DFT results

| Compound | Method | net magnetic moment μ [μB per atom] | experiment |
|---|---|---|---|
| tusionite (MnB2SnO6) | PBE+U | 0.00 | saturation moment per atom = 0.502 μB (powder, in a saturating field, 1.8 K, saturation magnetization in fields up to 14 T) |